Computed values

Compound  Space group  System  Functional  Remark  Result  expt.
trigonal Hf3ZrTi2C3N3  No. 157  -  GGA-PBEsol  -  theoretical bandgap 0.00 eV  -
willemite-II Si3N4  I-43d  -  HSE03  -  theoretical largest Eg near the Fermi energy 5.194 eV; theoretical energy gap between occupied and unoccupied states 5.194 eV  Si3N4 (amorphous): band gap = 5.0 eV (298 K)
rhombohedral Sn3SeS5  No. 146  2D sheet, thickness 1 layer  HSE  doubtful  electron affinity (EA) 5.06 eV  -
monoclinic Al2GeSiO7  No. 8  (010)-oriented surface, 7.8 Å thick film  HSE06@PBE  -  VBM depth below vacuum 8.77 eV  -
rhombohedral Ge5Si9  No. 160  -  GFN1-xTB (tight binding)  -  bulk elastic modulus 79 GPa  -
MnP-type PtGe  No. 62  (100)-oriented surface, 8.7 Å thick film  PET-OMAD-S (machine-learned potential)  -  γ_surf 1.50 J/m2  -
hexagonal Ba4Ta2O9  No. 176  Ti-on-Ta substitution (Ti_Ta), 1 in every 4 substituted  r²SCAN  -  substitution energy E_sub 2.47 eV  -
rhombohedral Ga3Al2P5  No. 160  -  HSE06+D3(BJ)  -  theoretical bandgap 2.30 eV  -
BiSbSeTe2  -  neutral vacancy on the Se sublattice (V_Se) (next to 1 Bi and 2 Sb) in a sheet, calculated in a cell of 20 atoms  GGA-PBE  -  distance between the outermost atomic planes 7.341 Å; average outward displacement of the defect's nearest neighbors 0.004 Å; maximum host-atom displacement 0.112 Å  -
cubic PbGe  No. 216  -  GGA-PBE  -  mean density of states in a window of roughly ±0.2 eV centred on EF 0.201 states/eV per atom; mean carrier speed at the Fermi energy 7.884 10⁵ m/s  -
orthorhombic SnPtSe4  No. 74  (110)-oriented surface, 8.2 Å thick film  r²SCAN  -  VBM depth below vacuum 5.71 eV  -
Sr2FeNiO6  P4/mmm  -  PBE+U  -  magnetic moment 0.43 Bohr magnetons per atom  SrFe0.5Ni0.5O3 (alloy, Pm-3m): saturation moment per atom = 0.36 μB (5 K, SQUID magnetometry)
tetragonal B2SbP  No. 115  -  PET-OMat-S+D3(BJ) (machine-learned potential)  -  Γ-point frequency of the computational cell's topmost phonon branch 746.2 cm⁻¹; energy relative to the composition-weighted average of BP and BSb in their F-43m forms 137.8 meV/atom  -
monoclinic Y2Sc4In2CN7  No. 8  near configuration  GGA-PBE  -  closest separation of the C atom pair 3.124 Å  -
YNi2B2C  I4/mmm  (100) surface, 3.5 Å film  GGA-PBEsol  -  γ_surf 2.38 J/m2  -
tetragonal WO3  No. 129  neutral vacancy on the O sublattice (V_O) (next to 1 W), calculated in a cell of 32 atoms  r²SCAN  -  theoretical largest Eg near the Fermi energy 1.110 eV; theoretical energy gap between occupied and unoccupied states 0.000 eV  undoped WO3 (phase not stated): band gap = 2.8 eV (indirect, approximate)
tetragonal Ge  No. 96  (001)-oriented surface, slab thickness 3.6 Å, H-passivated  GGA-PBE  -  VBM depth below vacuum 5.76 eV  -
rhombohedral InGa2AlO6  No. 146  Cd-on-In substitution (Cd_In), 1 in every 4 substituted  PBE+D3(BJ)  -  total magnetic moment per cell 1 μ_B; maximum atom-resolved spin moment 0.133 μ_B  -
cubic Al4AsP3  No. 215  -  DFT-LDA  -  bulk elastic modulus 84 GPa  -
β-GaSe  -  Si-on-Ga substitution (Si_Ga), biaxial ε∥ = -0.8% on (0001), doping level 1/16  PBE+D3(BJ)  -  substitution energy E_sub 1.62 eV  -
high-temperature clinoenstatite (MgSiO3)  C2/c  (001) surface, 7.4 Å film  HSE06@PBE  -  theoretical bandgap 4.86 eV  bulk MgSiO3 (enstatite, Pbca): band gap = 8.8 eV (300 K, normal-incidence specular reflectance)
hexagonal MoP  No. 187  (11-20)-oriented surface, 8.0 Å thick film  GGA-PBE  doubtful: it includes the strain energy of another functional's geometry  γ_surf 2.48 J/m2  -
cubic perovskite KMgF3  -  neutral vacancy on the F sublattice (V_F), 40-atom supercell, referenced to the pure elements  r²SCAN  -  defect formation enthalpy ΔHf 7.24 eV  -
cubic Y3HoN4  No. 221  -  GGA-PBEsol  -  mean density of states in a window of roughly ±0.4 eV centred on EF 0.429 states/eV per atom; spin polarization P close to the Fermi level -90.78 %; Voigt–Reuss–Hill shear modulus 126.8 GPa; polycrystalline Young's modulus (Hill) 304.3 GPa; Γ-point frequency of the computational cell's topmost phonon branch 438.6 cm⁻¹; maximum atom-resolved spin moment 3.851 μ_B  -